Calculated properties

HISS+SOC predicts that a (110) slab of orthorhombic Ba4P2O (Cmce) (9.7 Å slab) has a calculated band gap of 1.52 eV.
HSE gives a (11-20) slab of rhombohedral La2CoAlO6 (R-3) (8.0 Å slab) a calculated band gap of 3.06 eV.
DFT-LDA predicts that triclinic Cd2BiSbAs2O10 (P1) has a calculated band gap of 2.63 eV.
HSE predicts that a (100) slab of monoclinic RuNi4Al5 (C2/m) (11.8 Å slab) has a calculated band gap of 0.00 eV.
r²SCAN predicts that Cr4Fe (C2/m) has a calculated band gap of 0.00 eV.
r²SCAN predicts that a (110) slab of monoclinic Pd8Au2Te (C2/m) (7.8 Å slab) has a calculated band gap of 0.00 eV.
BEEF-vdW predicts that a thin film exposing the (100) face of SrInP (~7 Å thick, indexed on the ordered crystal's axes, outermost Sr replaced by Ba) has a calculated band gap of 0.00 eV.
HSEsol+SOC predicts that a (110) film of Sc3BC3 (about 12 Å thick (on the ordered crystal's own axes), with Zr for the outermost Sc) has a calculated band gap of 0.00 eV.
HSE gives the (101) surface of Y5Sc4In4 (I4/m) (13.2 Å film) a calculated band gap of 0.00 eV.
HSE predicts that a (11-20) slab of trigonal InAlSbAs (P3m1) (13.0 Å slab) has a calculated band gap of 1.40 eV.
HSE gives La2O (P4/mmm) a calculated band gap of 0.00 eV.
HSEsol predicts that a (001) slab of monoclinic RuInO4 (P2/c) (5.2 Å slab) (remark: not the ground state) has a calculated band gap of 1.47 eV.
r²SCAN+D3(BJ)-ATM predicts that a 2D slab of monoclinic NbSe2Br2 (C2/m) (1 ML) has a calculated band gap of 1.41 eV.
DSH predicts that monoclinic KC2N2Br (C2/m) has a calculated band gap of 9.24 eV.
BLYP gives a (10-10) slab of rhombohedral LaIr2PdAl4 (R-3m) (3.7 Å slab) a calculated band gap of 0.00 eV.
HSE12s gives a 2D slab of orthorhombic astatine (Cmce) (1 ML) a calculated band gap of 1.37 eV.
HISS gives trigonal InGaSSe (P3m1) a calculated band gap of 1.87 eV.
sX-LDA predicts that the (100) surface of Cd2ZnSeTe2 (Cmc21) (19.8 Å film) has a calculated band gap of 1.77 eV.
vdW-DF3-opt1 gives a (10-10) slab of hexagonal CaNi2Ga (P63/mmc) (10.6 Å slab) a calculated band gap of 0.00 eV.
GLLB-SC predicts that a 2D slab of orthorhombic digallium pentatelluride (Cmc21) (1 ML) has a calculated band gap of 1.68 eV. In experiments on Ga2Te5 (I4/m), the smallest direct gap is 1.36 eV (film, optical absorption corrected for scattering).
HSE predicts that a (100) slab of monoclinic V10Mn (C2/m) (6.9 Å slab) has a calculated band gap of 0.00 eV.
HSE12s predicts that the (100) surface of ScTiIr (Pnma) (9.7 Å film) has a calculated band gap of 0.00 eV.
HSE gives tetragonal TiNb2As (I-4) a calculated band gap of 0.00 eV.
HSE06+D3 gives a 2D slab of monoclinic antimony sulfide (P21/c) (thickness of 4 layers) a calculated band gap of 2.54 eV. Experimentally, bulk Sb2S3 (orthorhombic layered stibnite, Pnma) has a band gap of 1.73 eV (single crystal, UV-visible absorption).
HISS gives a (010) slab of monoclinic Ga2AlNAs2 (Cm) (3.7 Å slab) a calculated band gap of 3.22 eV.
DFT-LDA gives the (100) surface of K2PdS2 (Immm) (5.4 Å film) a calculated band gap of 0.00 eV.
PBEsol+SOC predicts that cubic Co3CuO (Pm-3m) has a calculated band gap of 0.00 eV.
PBEsol+SOC predicts that cubic MgRuCoGe (F-43m) has a calculated band gap of 0.00 eV.
HISS predicts that a (110) slab of monoclinic lanthanum dititanate (C2/m) (11.6 Å slab) has a calculated band gap of 6.15 eV. Measurements on bulk La2Ti2O7 (P21) find an optical gap of 4.0 eV.
r²SCAN+rVV10 gives a (100) slab of orthorhombic Li3BrI2 (Imm2) (10.9 Å slab) a calculated band gap of 5.10 eV.
HSE gives a (110) slab of cubic RuSn (Pm-3m) (18.1 Å slab) a calculated band gap of 0.00 eV.
r²SCAN predicts that a (001) slab of scheelite-type SrZnF4 (8.7 Å slab) has a calculated band gap of 5.71 eV.